1. LiCo6B4 (P-6m2): MACE-MPA-0 (machine-learned potential) polycrystalline shear modulus in the Voigt-Reuss-Hill approximation 100.1 GPa, Hill Young's modulus E$_{H}$ 260.2 GPa, elastic constant C$_{11}$ 367.0 GPa, elastic constant C$_{12}$ 163.0 GPa, elastic constant C$_{13}$ 162.3 GPa, elastic constant C$_{33}$ 263.0 GPa
2. CsCl-type KCl: PW91+SOC computed E$_{gap}$ 5.04 eV; vs observed: KCl (phase not stated): band gap = 8.5 eV (approximate, exciton absorption not clearly separated, optical absorption)
3. CuNiSe$_{2}$S$_{2}$ (P2/m), applied [010]–[100] shear of +6.75%: PBE density of states within about 0.2 eV of the Fermi energy 0.595 states/eV per atom, E$_{strained}$ − E$_{unstrained}$ 2.904 meV/atom, shear stress component 0.723 GPa
4. AlSiGeTaO$_{8}$ (I$\bar{4}$m2): AM05 computed E$_{gap}$ 3.72 eV
5. GaB5N4P2 (Cm): PBE+D3(BJ) ρ$_{calc}$ 2.700 g/cm³, mean nearest-neighbour (NN) spacing 1.572 Å, cell length a 14.63 Å, b-axis lattice constant 2.806 Å, lattice constant c 9.028 Å, conventional-cell β 126.7 °
6. NbS$_{2}$ (P$\bar{3}$m1): GFN1-xTB (tight binding) minimum optical phonon frequency ω$_{min}$ at the Γ point (imaginary modes negative) 137.2 cm^-1
7. zinc-blende SnC (F-43m): LDA (remark: doubtful: it includes the strain energy of another functional's geometry) energy relative to the P63mc phase 2.21 meV/atom
8. InPS4 (I-4), -1.5% uniaxial strain along [001]: PET-OMAD-S (machine-learned potential) volume per atom 24.0 A^3/atom; vs observed: unstrained InPS4 (I-4): volume = 23.87 Å³/atom (diffraction)
9. AgMo (Cmmm): PET-OMAD-S (machine-learned potential) E$_{f}$ 0.47 eV/atom
10. LiY$_{6}$Al (P$\bar{6}$m2): PBE elastic constant C$_{33}$ 69.75 GPa, elastic constant C$_{44}$ 22.33 GPa
11. SnZnPAs (I2$_{1}$2$_{1}$2$_{1}$): PBE0 computed direct band gap 1.793 eV
12. PbZnAg$_{2}$S$_{4}$ (I$\bar{4}$2m), +2.4% biaxial strain in (100), no Poisson relaxation: PBEsol (remark: doubtful) density of states within about 0.2 eV of the Fermi energy 0.320 states/eV per atom